First-principles data

r²SCAN run on cadmium cyanamide (No. 166), Pb on the Cd site, on 1 of 13 sublattice sites finished: theoretical width of the largest electronic gap close to EF = 2.908 eV, theoretical occupied-unoccupied gap = 2.908 eV
DSH run on Na2AgTlF6 (No. 146), neutral Tl-on-Ag antisite defect, 40 atoms per supercell finished: theoretical width of the largest electronic gap close to EF = 5.600 eV, theoretical occupied-unoccupied gap = 5.600 eV
HSE06 run on HfZrS2Te2, two-dimensional crystal finished: theoretical width of the largest electronic gap close to EF = 0.537 eV, theoretical occupied-unoccupied gap = 0.537 eV
HSE06 run on tetragonal yttrium niobate, Te on the Nb site, on 1 of 10 sublattice sites finished: theoretical width of the largest electronic gap close to EF = 2.368 eV, theoretical occupied-unoccupied gap = 1.655 eV, cell spin magnetic moment = 1 μ_B, maximum site-projected spin moment = 0.169 μ_B [experimental value: undoped YNbO4 (monoclinic fergusonite, C2/c): band gap 4.55 eV (powder, UV-vis diffuse reflectance)]